WC gives FeCo2CSn in P4/mmm, #123 (+1.5% (001) biaxial strain, out-of-plane dimension fixed) a magnetic moment per atom of 0.44 Bohr magnetons per atom.

SCAN gives FeCoPtNi in Pmmm (+1.6% biaxial strain in the (001) plane, other dimensions held) a magnetic moment per atom of 1.56 Bohr magnetons per atom. Experimentally, unstrained Fe0.25Co0.25Ni0.25Pt0.25 (alloy, Fm-3m) has a saturation moment per atom of 1.456 μB (50 K, isothermal magnetization curve).

DFT (PBE) predicts that ZnMn5Ir2 in Amm2 (on the lattice of MgMn5Ir2) (remark: doubtful) has a magnetic moment per atom of 0.90 Bohr magnetons per atom.

DFT (PBE) predicts that FePtPdNi in P2/m has a magnetic moment per atom of 1.14 Bohr magnetons per atom.

PBE0 predicts that ScBiMn2O6 in R3, #146 (+1.2% uniaxial strain parallel to [0001]) has a magnetic moment per atom of 0.80 Bohr magnetons per atom.

rev-vdW-DF2 predicts that MoBiF in P-6m2 has a magnetic moment per atom of 0.35 Bohr magnetons per atom.

vdW-DF-C09 gives CaCu5-type LaNi5 (+3% biaxial strain parallel to (11-20)) (remark: doubtful: the smearing may have much effect on the result) a magnetic moment per atom of 0.16 Bohr magnetons per atom.

DFT (PBEsol) gives Co6PdNi in Pm (-4.5% biaxial strain in the (001) plane) a magnetic moment per atom of 1.32 Bohr magnetons per atom.

PBE+U predicts that K2VOF5 in C2/c, #15 has a magnetic moment per atom of 0.00 Bohr magnetons per atom.

r2SCAN meta-GGA predicts that Ni4TiSiO8 in F-43m, #216 has a magnetic moment per atom of 0.57 Bohr magnetons per atom.

r2SCAN meta-GGA predicts that Na2Mn3VO8 in R-3m has a magnetic moment per atom of 0.86 Bohr magnetons per atom.

DFT-LDA predicts that MnZn3 in R-3m, #166 (remark: not the ground state) has a magnetic moment per atom of 0.37 Bohr magnetons per atom.